Benchmark for LiSH (Ama2)

Volume. Calculations give 15.25 Å³/atom with PBE+D3, 15.18 Å³/atom with GGA-PBEsol, 15.47 Å³/atom with r²SCAN+D4, 16.17 Å³/atom with SevenNet-0 (machine-learned potential), 15.72 Å³/atom with r²SCAN, 16.2 Å³/atom with SevenNet-l3i5 (machine-learned potential), 15.41 Å³/atom with r²SCAN+rVV10, 15.94 Å³/atom with MACE-MPA-0 (machine-learned potential), 16.14 Å³/atom with AM05, 16.01 Å³/atom with GGA-PBE, 15.77 Å³/atom with HSE, 14.29 Å³/atom with LDA, 15.74 Å³/atom with PBE0 and 15.11 Å³/atom with PET-OMAD-S (machine-learned potential). Experiment gives 15.90 Å³/atom (diffraction).